First-principles data

We ran PBE+U on cubic magnesium lanthanum manganese oxide Mg₃LaMn₄O₁₂ (Im-3) and found that its magnetic moment per atom is 0.65 μ_B/atom.
When a freestanding sheet of tin sulfide SnS₂ (in-plane strain: +3%, biaxial) is calculated with LDA, the EA is 5.55 eV.
When monoclinic Ni₃Al₄ intermetallic (C2/m) (uniaxial strain ε = +1% along [001]) is calculated with GGA-PBE, the DOS within ~0.2 eV of EF is 0.502 states/eV per atom, the E(ε) − E(0) is 0.151 meV/atom and the uniaxial stress σ (positive in tension) is 0.447 GPa.
We ran LAK on Cr3Si-type V₃Pt and found that its DOS within ~0.2 eV of EF is 1.212 states/eV per atom.
We ran PBE+U on BiSbV2O8 (Imm2) and found that its enthalpy of formation is -2.06 eV per atom.
When tetragonal vanadium cobalt boride VCoB₂ (I-4m2) (at 5 GPa) is calculated with GGA-PBEsol, the lattice constant a is 2.939 Å, the c is 15.00 Å, the D_calc is 6.740 g/cm3, the nearest-neighbor distance averaged over all atoms is 1.948 Å, the minimum first-shell distance around Co is 2.029 Å and the maximum distance from Co to its first-shell neighbors is 2.125 Å.
When tetragonal PdO is calculated with r²SCAN, the elastic constant C44 is 26.52 GPa, the Poisson's ratio νH in the Hill approximation is 0.405, the polycrystalline longitudinal elastic wave velocity vl is 5.326 km s⁻¹, the aggregate shear-wave velocity VS is 2.126 km s⁻¹ and the Debye temperature from elastic constants is 308.6 K.
We ran GGA-PBEsol on orthorhombic PdZnAl₆ intermetallic (Pmmm) and found that its enthalpy of formation is -0.21 eV per atom.
We ran LDA on tetragonal AlCu intermetallic (P4/mmm) and found that its in-plane ρ0 × λ (⊥ c) is 9.910 10⁻¹⁶ Ω m² and its out-of-plane (c-axis) ρλ product is 6.959 10⁻¹⁶ Ω m².
When SnSi4C5 (P3m1) is calculated with GGA-PBE, the atomic volume is 11.6 Å³/atom.
When tetragonal YOF (P4/nmm) is calculated with r²SCAN, the atomic volume is 13.4 Å³/atom. In experiments on YOF (R-3m), the volume is 13.10 Å³/atom (diffraction).
We ran GGA-PBEsol on hcp Cu (+1.2% equibiaxial strain in (11-20)) and found that its lattice constant a is 2.540 Å, its c is 4.168 Å, its D_calc is 9.165 g/cm3, its nearest-neighbor distance averaged over all atoms is 2.497 Å, its minimum first-shell distance around Cu is 2.497 Å and its maximum distance from Cu to its first-shell neighbors is 2.546 Å. Experiment gives unstrained Cu (fc cubic, Fm-3m) a density of 8.96 g/cm³ (293 K).
When tetragonal scandium lead niobium oxide ScPb₂NbO₆ (P4/mmm) is calculated with r²SCAN, the computed energy gap is 1.78 eV. Experiment gives ScPb2NbO6 (alloy, Pm-3m) a band gap of 3.2 eV (optical absorption edge).
When trigonal gallium aluminum phosphide GaAlP₂ (P3m1) is calculated with GGA-PBEsol, the wavenumber of the lowest-lying optical phonon at the Brillouin zone centre (negative if imaginary) is 85.67 1/cm.
When tetragonal NiFe₂Co intermetallic (I4/mmm) is calculated with GGA-PBE, the magnetic moment per atom is 1.81 μ_B/atom.
When MgCdInGa3O8 (R3m) is calculated with HSE06@PBE, the computed lowest direct band-gap energy E_dir is 3.492 eV.
When α-quartz SiO2 (P3221) (at 4 GPa) is calculated with PET-MAD-S 1.6 (machine-learned potential), the atomic volume is 11.6 Å³/atom. Measurements on SiO2 (P3221) at ambient pressure find a volume of 12.55 Å³/atom (diffraction).
When trigonal gallium aluminum nitride GaAlN₂ (P3m1) is calculated with GW (G₀W₀@PBE), the computed energy gap is 3.85 eV.
We ran PET-OMat-S (machine-learned potential) on SrCr2As2 (I4/mmm) (+3.6% uniaxial strain along [001], other dimensions held) (remark: doubtful: it relaxed to a cell whose proportions differ from the given one's by over 8%) and found that its E(ε) − E(0) is 5.125 meV/atom and its uniaxial stress σ (positive in tension) is 2.231 GPa.
We ran revPBE+D3(BJ) on Sn3GeSi2N8 (Pm) (+1% biaxial strain in the (100) plane) and found that its CBM effective mass is 0.23 m_e.
When orthorhombic magnesium zinc selenide Mg₇ZnSe₈ (Cmmm) is calculated with r²SCAN (remark: without LO-TO splitting), the highest phonon wavenumber at q = 0 (without LO–TO splitting) is 326 1/cm.
When tetragonal Ge₂ZrSiO₆ (P4/mmm) is calculated with GGA-PBE, the computed lowest direct band-gap energy E_dir is 1.286 eV.
We ran GGA-PBE on cubic cesium titanium chloride Cs₂TiCl₆ (Fm-3m) (at 4.5 GPa) and found that its atomic volume is 26.1 Å³/atom. In the lab, Cs2TiCl6 (Fm-3m) at ambient pressure shows a volume of 29.64 Å³/atom (diffraction).
When Ta3NbO10 (Cm) (+0.75% biaxial strain in the (100) plane) is calculated with RPBE (remark: doubtful), the direction-averaged hole mass mh (harmonic mean) is 2.090 m_e.